Simulation summary

## Zn3S2Te (P3m1), -2% biaxial strain in the (0001) plane
PET-OMAD-S (machine-learned potential) results
atomic volume: 21 Å^3/atom

## Ba<sub>2</sub>O<sub>9</sub>SrTi<sub>3</sub> (#156)
RPBE results
atomic volume: 14 Å^3/atom

## AgLuSe<sub>2</sub> (#19), uniaxially strained by +1.2% along [100]
DFT (PBEsol) results
atomic volume: 23 Å^3/atom

## ordered W<sub>0.5</sub>Mo<sub>0.5</sub>O<sub>3</sub> (#123)
PET-OMat-S (machine-learned potential) results
atomic volume: 14 Å^3/atom

## AsNb (#225)
WC results
atomic volume: 18 Å^3/atom
measured: AsNb (I41md): volume = 17.39 Å³/atom (diffraction)

## Hf<sub>2</sub>S (#194), -2.4% (0001) biaxial strain
SevenNet-l3i5 (machine-learned potential) results
atomic volume: 19 Å^3/atom

## AgCo<sub>4</sub>Mn<sub>3</sub>O<sub>12</sub> (#204)
PBE+U results
atomic volume: 10 Å^3/atom

## hcp Rh (#194), under 4.5 GPa pressure
SevenNet-l3i5 (machine-learned potential) results
atomic volume: 14 Å^3/atom
measured: Rh (Fm-3m) at ambient pressure: volume = 13.75 Å³/atom (diffraction)

## MoS<sub>6</sub>TaW (#156), -0.75% (0001) biaxial strain
rVV10 results
atomic volume: 19 Å^3/atom

## Bi2TeSe (P3m1), -1.5% uniaxial strain along [1-100]
GFN1-xTB (tight binding) results
atomic volume: 29 Å^3/atom

## AsTe (Fm-3m), -1% biaxial strain in the (111) plane
PET-OMat-S (machine-learned potential) results
atomic volume: 26 Å^3/atom

## Zr2CuZnSi4 (P-4m2)
DFT (PBEsol) results
atomic volume: 15 Å^3/atom

## Cu<sub>2</sub>S<sub>4</sub>TiW (#156), under 1 GPa pressure
MACE-MPA-0 (machine-learned potential) results
atomic volume: 16 Å^3/atom

## ordered Mg<sub>0.5</sub>Zn<sub>0.5</sub>Se (#186), P3m1 configuration, 50% heteroatomic pairs
DFT (PBEsol) results
atomic volume: 25 Å^3/atom

## monoclinic PtPd2RuSi4 (Pm)
SevenNet-l3i5 (machine-learned potential) results
atomic volume: 15 Å^3/atom

## GaIn<sub>2</sub>O<sub>6</sub>Sc (#146), -2.4% (0001) biaxial strain
DFT-LDA results
atomic volume: 11 Å^3/atom

## CoGeNiSi (#26), uniaxially strained by -1.5% along [100]
PET-MAD-S 1.6 (machine-learned potential) results
atomic volume: 12 Å^3/atom

## F<sub>3</sub>Lu (#164), uniaxially strained by -1.2% along [0001]
r2SCAN meta-GGA results
atomic volume: 14 Å^3/atom

## TiC (P63/mmc)
DFT (PBEsol) results
atomic volume: 12 Å^3/atom
measured: TiC (Fm-3m): volume = 10.13 Å³/atom (diffraction)

## Co<sub>6</sub>Ge<sub>6</sub>Zr (#191)
DFT (PBE) results
atomic volume: 13 Å^3/atom
measured: volume = 13.32 Å³/atom (diffraction)

## TiNbSi2 (Immm), +1% biaxial strain in the (001) plane
DFT (PBE) results
atomic volume: 16 Å^3/atom

## B<sub>4</sub>Cr<sub>3</sub> (#71), +4.5% (100) biaxial strain
optB86b-vdW results
atomic volume: 8 Å^3/atom
measured: unstrained B4Cr3 (Immm): volume = 8.20 Å³/atom (diffraction)

## AlMo<sub>3</sub>Nb<sub>3</sub>Rh (#25)
r2SCAN+rVV10 results
atomic volume: 16 Å^3/atom

## LaYPt4Ga4 (P4mm), at 16 GPa
r2SCAN meta-GGA results
atomic volume: 17 Å^3/atom

## C<sub>4</sub>Ge<sub>4</sub>PbSi<sub>7</sub> (#156), under 7.5 GPa pressure
DFT (PBEsol) results
atomic volume: 14 Å^3/atom

## SnSi7 (P3m1)
r2SCAN meta-GGA results
atomic volume: 22 Å^3/atom

## HfSe<sub>8</sub>Si<sub>2</sub>Zr (#25), under 7.5 GPa pressure
PET-OMat-S (machine-learned potential) results
atomic volume: 21 Å^3/atom

## SiSr<sub>2</sub> (#62)
SevenNet-0+D3(BJ) (machine-learned potential) results
atomic volume: 32 Å^3/atom
measured: volume = 33.35 Å³/atom (diffraction)

## ZnSiO3 (R32), +3% uniaxial strain along [11-20]
MACE-MPA-0 (machine-learned potential) results
atomic volume: 9 Å^3/atom
measured: unstrained ZnSiO3 (C2/c): volume = 11.05 Å³/atom (diffraction)

## hcp Ag, +3% (0001) biaxial strain
EAM (force field) results
atomic volume: 18 Å^3/atom
measured: unstrained Ag (P63/mmc): volume = 17.81 Å³/atom (diffraction)

## Ca5Ga2As6 (Pbam), at 1 GPa
MACE-MPA-0 (machine-learned potential) results
atomic volume: 24 Å^3/atom
measured: Ca5Ga2As6 (Pbam) at ambient pressure: volume = 23.90 Å³/atom (diffraction)

## 27R-SiC (R3m)
GFN1-xTB (tight binding) results
atomic volume: 11 Å^3/atom
measured: volume = 10.34 Å³/atom (27-layer polytype, diffraction)